Simulation summary

| formula | symmetry | case | functional | remark | result | experiment |
|---|---|---|---|---|---|---|
| ZnCdMg₂S₄ | P3m1, No. 156 | ordering with P3m1 symmetry, 30% of pairs unlike | SCAN+rVV10 | doubtful: it includes the strain energy of another functional's geometry | ΔEf -1.3 eV/atom | - |
| BeRbAs | P6₃/mmc, No. 194 | cell parameters taken from RbBeP | DFT (LDA) | - | theoretical lowest direct bandgap 0.320 eV | - |
| Zr₂Y₂S₇ | C2/m, No. 12 | - | MACE-MPA-0 (machine-learned potential) | without LO-TO splitting | maximum zone-center phonon frequency (no LO-TO splitting) 398 cm^-1 | - |
| CuNiCoZr | Pmmm, No. 47 | cell parameters taken from TiCoNiCu | DFT-PBEsol | - | average distance from each atom to its closest neighbor 2.460 angstrom; average Zr-site bond length (12 nearest neighbors) 2.535 angstrom | - |
| CoMnTi₂Sb₂ | R3m, No. 160 | - | DFT-r2SCAN | doubtful | theoretical E_gap 0.0 eV | - |
| orthorhombic ZrPbO₃ | - | under biaxial strain of +1% in the (001) plane | DFT-HSE06 | - | theoretical lowest direct bandgap 3.891 eV; hole effective mass mh* harmonically averaged over directions 0.640 mₑ; elastic strain energy 1.965 meV atom⁻¹; mean in-plane stress σ∥ (positive = tensile) 2.101 GPa | - |
| Zr₃S₂Se₄ | P3m1, No. 156 | - | rev-vdW-DF2 | - | average volume per atom 24 Å3/atom | - |
| AuSnSb | P4/nmm | - | DFT (LDA) | doubtful | N(E) within ~0.4 eV of EF 0.323 states/eV per atom | - |
| Li2TaO3 | C2/m | Imm2 order | DFT-HSE06 | - | N(E) within ~0.4 eV of EF 0.133 states/eV per atom | - |
| C₄₆H₂₆Br₆N₈O₁₂ | P1̄, No. 2 | at 1 gigapascals | rVV10 | doubtful | average electron effective mass 5.39 mₑ | - |
| PtCo₂CrN | P4/mmm, No. 123 | - | M06-SX | - | maximum local spin moment 2.921 μB | - |
| FeMn₂Si | P4/mmm, No. 123 | - | rMS-RPBEl | - | average volume per atom 11 Å3/atom | - |
| GaZnNb | P6₃/mmc, No. 194 | - | DFT-PBEsol | - | ΔEf -0.2 eV/atom | - |
| CoPt2Ge4 | C2/m | - | MACE-MPA-0 (machine-learned potential) | without LO-TO splitting | maximum zone-center phonon frequency (no LO-TO splitting) 225 cm^-1 | - |
| Ga₃Ir₂Mg₂ | C2/m, No. 12 | - | DFT-PBEsol | - | ΔEf -0.5 eV/atom | - |
| ReCoGe | P-62m | on the lattice of MnCoGe | DFT-PBEsol | - | magnetic moment per atom 0.1 Bohr magnetons per atom | - |
| Al₂Ga₃P₄As | R3m, No. 160 | cell parameters taken from In₃Al₂P₄As | LAK | - | theoretical E_gap 1.4 eV | - |
| Sn₃Ni₄Sb | C2/m, No. 12 | - | PBEsol+DMFT | - | maximum PM-phase persistent d-shell moment 0.058 μB; largest instantaneous d-electron local moment 0.967 μB; QP mass enhancement 1.215 | - |
| In₃NiCo₂ | I4/mmm, No. 139 | ordering with I4/mmm symmetry, 56% of pairs unlike | DFT-r2SCAN | doubtful: it includes the strain energy of another functional's geometry | configurational energy (P4/mmm ordering taken as zero) -8.405 meV atom⁻¹ | - |
| ZrP₂O₆Cl₂ | P3̄m1, No. 164 | - | HSE06+D3(BJ) | - | average electron effective mass 1.24 mₑ | - |
| Ga₂Ca₅P₄ | Cmce, No. 64 | at 8 gigapascals | DFT-r2SCAN | - | unit-cell edge length a 5.428 angstrom; lattice parameter b 11.91 angstrom; lattice parameter c 15.72 angstrom; ρ 3.032 g cm⁻³; average distance from each atom to its closest neighbor 2.520 angstrom; shortest center-to-vertex distance in the P coordination polyhedron 2.376 angstrom | - |
| Si₂CN₄ | Aea2, No. 41 | -4.5% biaxial strain in (010), no Poisson relaxation | DFT-PBEsol | - | hole effective mass mh* harmonically averaged over directions 1.739 mₑ; elastic strain energy 29.97 meV atom⁻¹; mean in-plane stress σ∥ (positive = tensile) -8.057 GPa | - |
| ZnPb₅S₃Te₃ | P3m1, No. 156 | - | DFT-HSE06 | - | theoretical E_gap 1.0 eV | - |
| Sn4GeTe5 | R-3m | - | DFT-r2SCAN | - | bulk modulus B 45 GPa | Sn0.8Ge0.2Te (alloy, Fm-3m): bulk modulus = 36.89 GPa (diamond-anvil synchrotron X-ray diffraction at room temperature) |
| C₂₀H₁₃Br₂Sb | P1̄, No. 2 | - | PET-OMat-S+D3(BJ) (machine-learned potential) | doubtful: it relaxed to a cell whose proportions differ from the given one's by over 8% | average volume per atom 12 Å3/atom | - |
| AlIn₂PAs₂ | Pm, No. 6 | - | PET-OMAD-S (machine-learned potential) | - | bulk modulus B 62 GPa | - |
| TiTa₂SiC₄ | P3m1, No. 156 | under biaxial strain of +1% in the (101̄0) plane | N12 | - | average volume per atom 13 Å3/atom | - |
| KHfS2 | R-3m | - | OFR2 | - | average volume per atom 21 Å3/atom | - |
| AlCdLiTe₃ | Cm, No. 8 | - | DFT-HSE06 | - | theoretical E_gap 2.2 eV | - |
| TiP₄ | Cmmm, No. 65 | - | HSE06+D3(BJ) | - | average volume per atom 15 Å3/atom | - |
| InAl₂Cu₄BS₈ | C2, No. 5 | under biaxial strain of +1% in the (001) plane | TM | - | theoretical lowest direct bandgap 1.433 eV | - |
| Ag₃PS₄ | P4̄3m, No. 215 | - | DFT-PBEsol | - | average volume per atom 21 Å3/atom | Ag3PS4 (Pmn21): volume = 21.32 Å³/atom (diffraction) |